Within optB88-vdW, ordered In₀.₈Ga₀.₂As₀.₆Sb₀.₄ in R3m is found to have a volume of 31.7 Å³ per atom.

Within rev-vdW-DF2, epsilon-InSe is found to have a volume of 29.9 Å³ per atom.

Within MS-PBEl, CaLa₂PtAl₃Ge₂ in Amm2 is found to have a calculated energy gap of 0.00 eV.

MgO2 in Immm was studied in r²SCAN, where its lowest Γ-point phonon frequency excluding acoustic modes (imaginary reported as negative) equals 220.5 cm-1, its relative permittivity ε_r (electronic contribution, averaged over directions) equals 2.904 and its mean long-wavelength refractive index equals 1.704.

Within PBEsol, SrVNO₂ in Ima2 is found to have a volume of 11.7 Å³ per atom.

In5N2P2As in R3m was studied in HSE06, where its D(E) averaged from about 0.2 eV below to about 0.2 eV above E_F equals 0.061 states/eV per atom.

Within SCAN, SrCO3 in R3m (+1.5% uniaxial strain along [0001]) is found to have an E(ε) − E(0) of 0.090 meV atom⁻¹ and a stress along the uniaxial loading direction (positive for tension) of 0.628 GPa.

Within r2SCAN-L, HfNbN in Cmmm is found to have a D(E) averaged from about 0.2 eV below to about 0.2 eV above E_F of 0.554 states/eV per atom.

Within PBEsol on HSE06 bands + SOC, ZrAuAl in F4̄3m (+1% biaxial strain in the (001) plane) is found to have a μ_n (directional avg., T = 300 K) of 435.4 cm²/(V s), a mean electron mobility in the plane of strain at 300 K of 443.5 cm²/(V s), an electron mobility μ_e normal to the strain plane at 300 K of 419.3 cm²/(V s), a hole mobility μ_h at 300 K (averaged over directions) of 886.1 cm²/(V s), an average μ_h in the strain plane at 300 K of 789.2 cm²/(V s) and an out-of-plane hole mobility at 300 K (normal to the strain plane) of 1080 cm²/(V s).

LaCoAs in I4₁md was studied in HSE06, where its lowest Γ-point phonon frequency excluding acoustic modes (imaginary reported as negative) equals 88.12 cm-1.

Al₂S₂Te in I4₁md was studied in r²SCAN (remark: doubtful: two programs disagree under PBEsol), where its volume equals 25.7 Å³ per atom.

Within r²SCAN, Zr₂CuAl₂ in P4/mbm is found to have a D(E) averaged from about 0.2 eV below to about 0.2 eV above E_F of 0.438 states/eV per atom.

ordered In₀.₆Al₀.₄P₀.₈Sb₀.₂ in R3m (+1.5% biaxial strain in the (0001) plane) was studied in r²SCAN (remark: without LO-TO splitting), where its top zone-centre optical mode equals 433 cm-1.

KLaS2 in R-3m (+3% uniaxial strain along [1-100]) was studied in PET-OMat-S (machine-learned potential) (remark: without LO-TO splitting), where its top zone-centre optical mode equals 230 cm-1.

Within PBEsol, HfTa₃P₂ in I4mm (remark: doubtful: the cell is unstable against strain in DFT) is found to have a single-crystal elastic constant C11 of 217.3 GPa, a single-crystal elastic constant C12 of 245.3 GPa, a single-crystal elastic constant C13 of 135.9 GPa, a single-crystal elastic constant C33 of 412.2 GPa and a single-crystal elastic constant C44 of 82.89 GPa.

CsCuSe in Cmcm (+1.2% uniaxial strain along [100]) was studied in PBE0+SOC, where its volume equals 38.0 Å³ per atom.

Ga₇AsSb₆ in R3m was studied in PET-MAD-S 1.6 (machine-learned potential), where its formation enthalpy equals -0.25 eV/atom.

Within HSE06, SrCuZnGa₂ in I4̄m2 is found to have a calculated energy gap of 0.00 eV.

Within WC, CsCdP in P6̄m2 (remark: doubtful: the gap is so narrow that the bands may be inverted) is found to have a hole eff. mass (directional harmonic avg.) of 0.187 m₀.

Within HISS, Ga₃BNAs₃ in Pmm2 is found to have an effective mass of electrons of 0.13 m₀.

Within LDA, BP in P-6m2 (-2% uniaxial strain along [1-100]) (remark: without LO-TO splitting) is found to have a top zone-centre optical mode of 1022 cm-1. Experiment gives unstrained BP (zinc blende, F-43m) a highest zone-centre phonon of 794 cm⁻¹ (300 K, Raman scattering).

Within HSE06, Sc2SeS in R-3m (remark: without LO-TO splitting) is found to have a top zone-centre optical mode of 356 cm-1.

ordered CdS₀.₇₅Se₀.₂₅ in I4/mmm was studied in r2SCAN-L, where its volume equals 21.1 Å³ per atom.

hexagonal diamond Si in P63/mmc was studied in PET-OMAD-S (machine-learned potential), where its volume equals 20.0 Å³ per atom. Experiment gives Si (Fd-3m) a volume of 20.02 Å³/atom (diffraction).